Formula	Symmetry	Functional	Remark	Calculated E_gap [eV]	measured
KCa2Nb3O10 (potassium calcium niobium oxide)	P21/m, No. 11	HSE06 hybrid DFT	-	3.5	optical gap = 3.5 eV (at an unstated temperature)
Mg2Sc7InTiTe14Se2	R3m, No. 160	HSE06 hybrid DFT	-	0.6	-
Fe-Co-Pt compound FeCoPt	Imm2, No. 44	r2SCAN meta-GGA	-	0.0	-
ErMo15C8 (erbium molybdenum carbide)	P1, No. 1	DFT (PBEsol)	4f levels left out	0.0	-
IrWTe4 (iridium tungsten telluride)	Pmn21, No. 31	r2SCAN+rVV10	-	0.0	-
Sc-Ni-Al compound ScNiAl	Imma, No. 74	r2SCAN meta-GGA	-	0.0	-
Pb4O7 (lead oxide)	R-3, No. 148	HSE06 hybrid DFT	-	1.9	-
In32BiP31 (indium bismuth phosphide)	P-43m, No. 215	HSE06 hybrid DFT	-	1.2	-